{"compound": "ScInN2", "space_group": "R3m", "method": "vdW-DF-cx", "remark": "without LO-TO splitting", "highest zone-center phonon [cm⁻¹]": 581}
{"compound": "ZnGeP2", "space_group": "P-4m2", "system": "biaxially strained by +1% in the (001) plane", "method": "GGA-PBEsol", "volume [Å³ per atom]": 19.8, "lab value": "unstrained ZnGeP2 (I-42d): volume = 20.05 Å³/atom (diffraction)"}
{"compound": "wurtzite ZnO", "system": "biaxially strained by -2.4% in the (10-10) plane", "method": "r2SCAN meta-GGA", "energy relative to the unstrained cell [meV/atom]": 7.814, "mean in-plane stress, positive in tension [GPa]": -4.357}
{"compound": "Y2MnRe3Al4C2", "space_group": "Fmmm", "method": "r2SCAN meta-GGA", "density of states within about 0.4 eV of the Fermi level [states/eV per atom]": 0.430, "spin polarisation near the Fermi level [%]": -8.93, "largest spin moment on one atom [μB]": 2.463}
{"compound": "CoPtAl2", "space_group": "P2_1", "method": "HSE06 hybrid DFT", "density of states within about 0.4 eV of the Fermi level [states/eV per atom]": 0.185, "spin polarisation near the Fermi level [%]": -29.95, "largest spin moment on one atom [μB]": 1.530, "energy of mixing from PtAl and CoAl in the P213 structure [meV/atom]": -150.1}
{"compound": "CaAuSi", "space_group": "Pmma", "method": "r2SCAN meta-GGA", "remark": "doubtful", "density of states within about 0.2 eV of the Fermi level [states/eV per atom]": 0.273}
{"compound": "BaCu2SiS4", "space_group": "I-42m", "method": "DFT-LDA", "lowest optical phonon at the zone centre (negative if imaginary) [cm⁻¹]": 58.07}
{"compound": "In2Al2As3Sb", "space_group": "R3m", "system": "+2% uniaxial strain along [1-100]", "method": "PET-OMat-S (machine-learned potential)", "energy relative to the unstrained cell [meV/atom]": 2.263, "uniaxial stress, positive in tension [GPa]": 1.289}
{"compound": "Hf4ZrS9Te", "space_group": "P3m1", "method": "r2SCAN+D3(BJ)", "lowest optical phonon at the zone centre (negative if imaginary) [cm⁻¹]": 12.66}
{"compound": "KAgTe", "space_group": "P-6m2", "method": "DFT-LDA", "elastic constant C13 [GPa]": 9.83, "elastic constant C33 [GPa]": 34.10, "elastic constant C44 [GPa]": 9.83, "Poisson's ratio (Hill average)": 0.287, "longitudinal speed of sound in a polycrystal [km/s]": 3.283, "transverse speed of sound in a polycrystal [km/s]": 1.796}
{"compound": "PbFCl-type LaSeF", "method": "r2SCAN+D3(BJ)", "lowest optical phonon at the zone centre (negative if imaginary) [cm⁻¹]": 83.85, "mean electronic relative permittivity": 5.867, "long-wavelength refractive index (mean over directions)": 2.422}
{"compound": "SrCaZn2Sn2", "space_group": "P3m1", "method": "HSE06 hybrid DFT", "remark": "doubtful: it relaxed to a cell whose proportions differ from the given one's by over 8%", "theoretical band gap [eV]": 0.00}
{"compound": "AgAlSe2", "space_group": "P3m1", "method": "HSE06 hybrid DFT", "volume [Å³ per atom]": 21.4, "lab value": "AgAlSe2 (I-42d): volume = 23.83 Å³/atom (diffraction)"}
{"compound": "Rb4AuI3", "space_group": "Cmmm", "method": "r2SCAN0", "theoretical band gap [eV]": 4.78}
{"compound": "Zn2SnS2Se", "space_group": "P3m1", "method": "r2SCAN meta-GGA", "remark": "doubtful: the cell is unstable against strain in DFT", "bulk modulus [GPa]": 26}
{"compound": "rock-salt CdS", "space_group": "Fm-3m", "system": "+1% biaxial strain in the (001) plane", "method": "AM05", "energy relative to the unstrained cell [meV/atom]": 1.962, "mean in-plane stress, positive in tension [GPa]": 1.538}
{"compound": "Li4IrCu", "space_group": "I422", "method": "PET-OMat-S (machine-learned potential)", "remark": "without LO-TO splitting", "highest zone-center phonon [cm⁻¹]": 394}
{"compound": "Sn3PbSi2", "space_group": "Imm2", "system": "biaxially strained by +1.2% in the (100) plane", "method": "BEEF-vdW", "density of states within about 0.2 eV of the Fermi level [states/eV per atom]": 0.161, "energy relative to the unstrained cell [meV/atom]": 1.977, "mean in-plane stress, positive in tension [GPa]": 0.742}
{"compound": "MgIrGa", "space_group": "I4mm", "method": "rMGGAC", "density of states within about 0.2 eV of the Fermi level [states/eV per atom]": 0.304, "mean Fermi velocity [10⁵ m/s]": 3.038}
{"compound": "Mn2Ge", "space_group": "P6_3/mmc", "method": "rev-vdW-DF2", "volume [Å³ per atom]": 12.5}
{"compound": "XA-type Fe2CoSi", "system": "biaxially strained by -0.75% in the (001) plane", "method": "SCAN+rVV10", "density of states within about 0.2 eV of the Fermi level [states/eV per atom]": 0.331, "mean Fermi velocity [10⁵ m/s]": 4.696, "spin polarisation near the Fermi level [%]": 59.92, "largest spin moment on one atom [μB]": 2.765, "energy relative to the unstrained cell [meV/atom]": 1.177, "mean in-plane stress, positive in tension [GPa]": -2.582}
{"compound": "RuCuAl", "space_group": "P4/nmm", "method": "MS-B86bl", "formation energy [eV per atom]": -0.31}
{"compound": "Bi3SbP4S4", "space_group": "P1", "method": "LAK", "remark": "doubtful: it includes the strain energy of another functional's geometry", "formation energy [eV per atom]": -0.08}
{"compound": "Zr3VC4", "space_group": "Cmmm", "method": "r2SCAN+SOC", "formation energy [eV per atom]": -0.83}